With PBE+D3(BJ), we obtain for rhombohedral MgGeN2 [R3m] a Voigt–Reuss–Hill shear modulus of 60.25 GPa, a polycrystalline Young's modulus (Hill) of 155.8 GPa, an elastic stiffness constant C11 of 227.5 GPa, an elastic stiffness constant C12 of 87.89 GPa and an elastic stiffness constant C13 of 51.16 GPa.

Calculations on Co2IrSi6 [Immm] with MACE-MPA-0 (machine-learned potential) yield a Voigt–Reuss–Hill shear modulus of 44.75 GPa and a polycrystalline Young's modulus (Hill) of 123.5 GPa.

Calculations on wurtzite CdTe with PW91 yield a Voigt–Reuss–Hill shear modulus of 13.50 GPa, a polycrystalline Young's modulus (Hill) of 36.01 GPa, an elastic stiffness constant C11 of 55.33 GPa, an elastic stiffness constant C12 of 29.28 GPa and an elastic stiffness constant C13 of 22.99 GPa. As measured, CdTe (F-43m) has a shear modulus of 14.2 GPa. As measured, CdTe (zincblende, F-43m) has a Young's modulus of 37 GPa.

With DFT (PBEsol), we obtain for trigonal ordered CuGa0.5In0.5O2 [P-3m1] a Voigt–Reuss–Hill shear modulus of 43.61 GPa, a polycrystalline Young's modulus (Hill) of 119.0 GPa, an elastic stiffness constant C11 of 188.4 GPa, an elastic stiffness constant C12 of 86.43 GPa and an elastic stiffness constant C13 of 110.9 GPa.

Calculations on HfCo2Cu [P3m1] with MACE-MPA-0 (machine-learned potential) yield a Voigt–Reuss–Hill shear modulus of 22.78 GPa, a polycrystalline Young's modulus (Hill) of 64.06 GPa, an elastic stiffness constant C11 of 133.5 GPa, an elastic stiffness constant C12 of 109.2 GPa, an elastic stiffness constant C13 of 84.55 GPa and an elastic stiffness constant C33 of 206.8 GPa.

With PET-OMAD-S (machine-learned potential), we obtain for GaAlBN3 [P3m1] a Voigt–Reuss–Hill shear modulus of 97.75 GPa, a polycrystalline Young's modulus (Hill) of 255.6 GPa, an elastic stiffness constant C11 of 329.5 GPa, an elastic stiffness constant C12 of 199.4 GPa, an elastic stiffness constant C13 of 101.6 GPa and an elastic stiffness constant C33 of 539.2 GPa.

With PET-OMAD-S+D3(BJ) (machine-learned potential), we obtain for cubic KTaO3 [Pm-3m] a Voigt–Reuss–Hill shear modulus of 124.6 GPa, a polycrystalline Young's modulus (Hill) of 309.5 GPa, a ν_H of 0.242, a polycrystalline P-wave velocity of 7.162 km/s, an aggregate shear-wave velocity V_S of 4.176 km/s and a Debye temperature Θ_D from the average sound velocity of 594.8 K. Experiment gives KTaO3 (Pm-3m) a shear modulus of 124 GPa, a Young's modulus of 316 GPa, a Poisson's ratio of 0.27 and a Debye temperature of 594 K (cubic perovskite, from elastic constants, low-temperature limit).

With SevenNet-0 (machine-learned potential), we obtain for orthorhombic NbWV2O8 [Cmm2] (remark: doubtful: it relaxed to a cell whose proportions differ from the given one's by over 8%) a Voigt–Reuss–Hill shear modulus of 59.55 GPa and a polycrystalline Young's modulus (Hill) of 162.6 GPa.

With MACE-MPA-0+D3(BJ) (machine-learned potential), we obtain for rhombohedral ScAl5N6 [R32] a Voigt–Reuss–Hill shear modulus of 107.1 GPa, a polycrystalline Young's modulus (Hill) of 274.9 GPa, an elastic stiffness constant C11 of 341.0 GPa, an elastic stiffness constant C12 of 223.4 GPa, an elastic stiffness constant C13 of 131.8 GPa and an elastic stiffness constant C33 of 284.4 GPa.

With SevenNet-l3i5 (machine-learned potential), we obtain for rhombohedral Fe3TeO6 [R3] a Voigt–Reuss–Hill shear modulus of 30.72 GPa, a polycrystalline Young's modulus (Hill) of 82.54 GPa, an elastic stiffness constant C11 of 161.9 GPa, an elastic stiffness constant C12 of 77.14 GPa, an elastic stiffness constant C13 of 48.52 GPa and an elastic stiffness constant C33 of 130.4 GPa.

Calculations on stishovite (SiO2) with DFT-LDA yield a Voigt–Reuss–Hill shear modulus of 219.8 GPa, a polycrystalline Young's modulus (Hill) of 534.4 GPa, an elastic stiffness constant C11 of 450.8 GPa, an elastic stiffness constant C12 of 225.9 GPa and an elastic stiffness constant C13 of 192.3 GPa. Experiment gives it a shear modulus of 220 GPa (stishovite), a Young's modulus of 536.2 GPa (stishovite), a C11 of 453 GPa (stishovite (rutile structure), 298 K), a C12 of 211 GPa (stishovite (rutile structure), 298 K) and a C13 of 203 GPa (stishovite (rutile structure), 298 K).

Calculations on B2 NiTi [Pm-3m] with PET-OMat-S (machine-learned potential) yield a Voigt–Reuss–Hill shear modulus of 32.61 GPa, a polycrystalline Young's modulus (Hill) of 91.39 GPa, an elastic stiffness constant C11 of 179.0 GPa, an elastic stiffness constant C12 of 141.8 GPa and an elastic stiffness constant C44 of 47.54 GPa. Measurements on it find a Young's modulus of 83 GPa (austenite, approximate value), a C11 of 180 GPa (B2), a C12 of 150 GPa (B2) and a C44 of 40 GPa (B2). Measurements on NiTi (phase not stated) find a shear modulus of 27 GPa (parent (austenite) phase).

Calculations on orthorhombic ordered Si0.75Ge0.25O2 [Cmmm] with MACE-MPA-0 (machine-learned potential) yield a Voigt–Reuss–Hill shear modulus of 182.6 GPa, a polycrystalline Young's modulus (Hill) of 444.2 GPa, a ν_H of 0.216, a polycrystalline P-wave velocity of 10.42 km/s, an aggregate shear-wave velocity V_S of 6.271 km/s and a Debye temperature Θ_D from the average sound velocity of 1012 K.

Calculations on cubic CsPbI3 [Pm-3m] with PET-OMat-S (machine-learned potential) yield a Voigt–Reuss–Hill shear modulus of 6.51 GPa, a polycrystalline Young's modulus (Hill) of 17.09 GPa, an elastic stiffness constant C11 of 35.13 GPa, an elastic stiffness constant C12 of 5.11 GPa, an elastic stiffness constant C44 of 3.43 GPa and a ν_H of 0.312.

Calculations on monoclinic TiPt2CoSi4 [Pm] with MACE-MPA-0 (machine-learned potential) yield a Voigt–Reuss–Hill shear modulus of 61.64 GPa, a polycrystalline Young's modulus (Hill) of 164.4 GPa, a ν_H of 0.333, a polycrystalline P-wave velocity of 5.312 km/s, an aggregate shear-wave velocity V_S of 2.656 km/s and a Debye temperature Θ_D from the average sound velocity of 364.0 K.

Calculations on tetragonal Li4SrSe2I2 [P4/mmm] with MACE-MPA-0 (machine-learned potential) yield a Voigt–Reuss–Hill shear modulus of 10.29 GPa, a polycrystalline Young's modulus (Hill) of 26.93 GPa, an elastic stiffness constant C11 of 38.94 GPa, an elastic stiffness constant C12 of 17.53 GPa, an elastic stiffness constant C13 of 15.70 GPa and an elastic stiffness constant C33 of 36.19 GPa.

With SevenNet-l3i5 (machine-learned potential), we obtain for cubic ordered Ga0.25In0.75N [P-43m] a Voigt–Reuss–Hill shear modulus of 56.30 GPa, a polycrystalline Young's modulus (Hill) of 148.6 GPa, an elastic stiffness constant C11 of 178.8 GPa, an elastic stiffness constant C12 of 116.9 GPa, an elastic stiffness constant C44 of 84.00 GPa and a ν_H of 0.320.

With GFN1-xTB (tight binding), we obtain for β-Ga2O3 [C2/m] a Voigt–Reuss–Hill shear modulus of 29.38 GPa and a polycrystalline Young's modulus (Hill) of 81.42 GPa. Experimentally, it has a shear modulus of 88 GPa (β, single crystal) and a Young's modulus of 209.3 GPa (single crystal, resonant ultrasound spectroscopy).

Calculations on In3P2As [Imm2] with GFN1-xTB (tight binding) yield a Voigt–Reuss–Hill shear modulus of 20.97 GPa, a polycrystalline Young's modulus (Hill) of 56.56 GPa, a ν_H of 0.349, an empirically estimated Vickers hardness of 3.166 GPa, a polycrystalline P-wave velocity of 4.278 km/s and an aggregate shear-wave velocity V_S of 2.062 km/s.

Calculations on monoclinic ordered Sn0.25Si0.75O2 [C2] with rigid-ion Morse (force field) yield a Voigt–Reuss–Hill shear modulus of 21.68 GPa and a polycrystalline Young's modulus (Hill) of 37.77 GPa.

With MACE-MPA-0 (machine-learned potential), we obtain for rhombohedral ordered In0.2Al0.8As0.2Sb0.8 [R3m] a Voigt–Reuss–Hill shear modulus of 22.76 GPa, a polycrystalline Young's modulus (Hill) of 59.30 GPa, an elastic stiffness constant C11 of 83.93 GPa, an elastic stiffness constant C12 of 33.25 GPa, an elastic stiffness constant C13 of 30.59 GPa and an elastic stiffness constant C33 of 94.15 GPa.

With PBEsol+U, we obtain for orthorhombic ordered PbZr0.5Ti0.5O3 [Pmm2] (initialized in orthorhombic Pmm2) (remark: doubtful: the cell is unstable against strain in DFT) a Voigt–Reuss–Hill shear modulus of 34.84 GPa, a polycrystalline Young's modulus (Hill) of 94.72 GPa, a ν_H of 0.359, a polycrystalline P-wave velocity of 4.474 km/s, an aggregate shear-wave velocity V_S of 2.097 km/s and a Debye temperature Θ_D from the average sound velocity of 294.3 K. In the lab, PbZr0.5Ti0.5O3 (alloy) shows a shear modulus of 30 GPa (ceramic, sample possibly porous).

With MACE-MPA-0 (machine-learned potential), we obtain for tetragonal Mo9PtRuCu [P4mm] a Voigt–Reuss–Hill shear modulus of 33.11 GPa, a polycrystalline Young's modulus (Hill) of 94.78 GPa, an elastic stiffness constant C11 of 260.3 GPa, an elastic stiffness constant C12 of 206.7 GPa, an elastic stiffness constant C13 of 223.1 GPa and an elastic stiffness constant C33 of 242.3 GPa.

With SevenNet-0 (machine-learned potential), we obtain for orthorhombic Cs4TlVP4 [I222] a Voigt–Reuss–Hill shear modulus of 4.89 GPa and a polycrystalline Young's modulus (Hill) of 13.03 GPa.